Simulation summary

BLYP predicts that cubic RbBH4 (F-43m) has a bulk modulus of 10 GPa. Experimentally, RbBH4 (Fm-3m) has a bulk modulus of 14.5 GPa. optB86b-vdW gives GaSb-I a bulk modulus of 48 GPa. In the lab, it shows a bulk modulus of 57 GPa (zincblende). BEEF-vdW, Reuss's bound, as under hydrostatic pressure predicts that szomolnokite (FeSO₄·H₂O) (C2/c) has a bulk modulus of 42 GPa. Experimentally, it has a bulk modulus of 45 GPa (high-pressure diffraction). revTPSS gives Tb3Fe5O12 (Ia-3d) a bulk modulus of 159 GPa. HSE06+D3 gives uvarovite (Ca₃Cr₂Si₃O₁₂) a bulk modulus of 168 GPa. When it is measured, the bulk modulus is 165.2 GPa (uvarovite). RPBE gives rock-salt LiCl (Fm-3m) a bulk modulus of 27 GPa. When it is measured, the bulk modulus is 35.4 GPa (4.2 K). revPBE predicts that tetragonal WSi₂ has a bulk modulus of 215 GPa. Experiment gives it a bulk modulus of 222 GPa. revPBE+D3, Reuss's bound, as under hydrostatic pressure gives dolomite CaMg(CO₃)₂ a bulk modulus of 86 GPa. Measurements on it find a bulk modulus of 94 GPa (single crystal, single-crystal X-ray compression).